DFT results

1. PbSi5N8 (R-3m), +4.5% biaxial strain in the (0001) plane: GGA-PBEsol (remark: doubtful) average high-frequency dielectric constant 6.814
2. orthorhombic ordered Mg0.25Cd0.75Se (#38), uniaxial strain ∥ [100]: +1.5%: revPBE atomic volume 30.1 Å^3/atom
3. orthorhombic ZnSnN2 (#33): PET-OMat-S (machine-learned potential) atomic volume 13.9 Å^3/atom
4. cubic Ca3VO4 (#221): GGA-PBEsol bulk modulus K 131 GPa
5. cubic Y3ScCu4 (#229), biaxially strained by +1% in the (111) plane, cell otherwise fixed: SevenNet-0 (machine-learned potential) ΔE vs. the undeformed cell 2.004 meV atom⁻¹, mean in-plane stress σ_∥ (positive = tensile) 1.570 GPa
6. rhombohedral PbSiF6 (#148): HSE06@PBE calculated E_g^dir 7.383 eV
7. tetragonal Nd2CuO4 (#139), +1.5% (001) biaxial strain: r²SCAN atomic volume 13.5 Å^3/atom; vs experiment: unstrained Nd2CuO4 (I4/mmm): volume = 13.53 Å³/atom (diffraction)
8. LaYTi2O6 (P-3m1): GGA-PBEsol (remark: doubtful) DOS within ~0.2 eV of E_F 0.432 states/eV per atom